Within DFT (r2SCAN), In3AlP4 (Cm, No. 8) is found to have a calculated bandgap energy of 1.58 eV. Measurements on In3AlP4 (alloy, P63mc) find a band gap of 2.05 eV (nanostructure, 300 K, cathodoluminescence).